Ta2O5 in Pnma, start: HSE06 by G₀W₀@HSE06 -> min. Eg^dir (G0W0, HSE06 start) 5.60 eV, difference between the lowest direct and fundamental band gaps (E_dir − Eg) from G₀W₀ on top of HSE06 0.00 eV; vs measured: Ta2O5 (Amm2): band gap 4.0 eV (powder, diffuse reflectance)
Pr2PbSi2S8 in Cc, No. 9 by G₀W₀@HSE06 (remark: 4f levels left out) -> min. Eg^dir (G0W0, HSE06 start) 3.98 eV, difference between the lowest direct and fundamental band gaps (E_dir − Eg) from G₀W₀ on top of HSE06 0.11 eV
PbPr2Si2Se8 in Cc by G₀W₀@HSE06 (remark: 4f levels left out) -> min. Eg^dir (G0W0, HSE06 start) 3.31 eV, difference between the lowest direct and fundamental band gaps (E_dir − Eg) from G₀W₀ on top of HSE06 0.18 eV
gallium tin sulfide Ga4SnS7 in Pmn2_1, No. 31 by G₀W₀@HSE06 -> min. Eg^dir (G0W0, HSE06 start) 4.19 eV, difference between the lowest direct and fundamental band gaps (E_dir − Eg) from G₀W₀ on top of HSE06 0.08 eV; vs measured: Ga4SnS7 (Pc): band gap 3.1 eV
strontium indium phosphide SrIn2P2 in P6_3/mmc, No. 194 by G₀W₀@HSE06 -> min. Eg^dir (G0W0, HSE06 start) 1.21 eV, difference between the lowest direct and fundamental band gaps (E_dir − Eg) from G₀W₀ on top of HSE06 0.00 eV
Ga4GeO7 in Pmn2_1, No. 31 by G₀W₀@HSE06 -> min. Eg^dir (G0W0, HSE06 start) 5.90 eV, difference between the lowest direct and fundamental band gaps (E_dir − Eg) from G₀W₀ on top of HSE06 0.26 eV
Ca4Sb2Te in I-42d, No. 122 by G₀W₀@HSE06 -> min. Eg^dir (G0W0, HSE06 start) 2.62 eV, difference between the lowest direct and fundamental band gaps (E_dir − Eg) from G₀W₀ on top of HSE06 0.29 eV
bismuth aluminum sulfide BiAlS3 in P2_1/m, No. 11 by G₀W₀@HSE06 -> min. Eg^dir (G0W0, HSE06 start) 2.34 eV, difference between the lowest direct and fundamental band gaps (E_dir − Eg) from G₀W₀ on top of HSE06 0.07 eV
pyrite-type ZnSe2 in Pa-3 by G₀W₀@HSE06 -> min. Eg^dir (G0W0, HSE06 start) 2.25 eV, difference between the lowest direct and fundamental band gaps (E_dir − Eg) from G₀W₀ on top of HSE06 0.32 eV
MgGeP2 in I-42d, No. 122 by G₀W₀@HSE06 -> min. Eg^dir (G0W0, HSE06 start) 2.52 eV, difference between the lowest direct and fundamental band gaps (E_dir − Eg) from G₀W₀ on top of HSE06 0.00 eV; vs measured: MgGeP2 (sphalerite, F-43m): band gap 2.0 eV
monoclinic Ga2S3 by G₀W₀@HSE06 -> min. Eg^dir (G0W0, HSE06 start) 3.60 eV, difference between the lowest direct and fundamental band gaps (E_dir − Eg) from G₀W₀ on top of HSE06 0.00 eV; vs measured: band gap 3.05 eV (monoclinic, single crystal, 300 K, thermoreflectance)
magnesium aluminum tin nitride MgAl2SnN4 in I-42m, No. 121 by G₀W₀@HSE06 -> min. Eg^dir (G0W0, HSE06 start) 4.14 eV, difference between the lowest direct and fundamental band gaps (E_dir − Eg) from G₀W₀ on top of HSE06 0.00 eV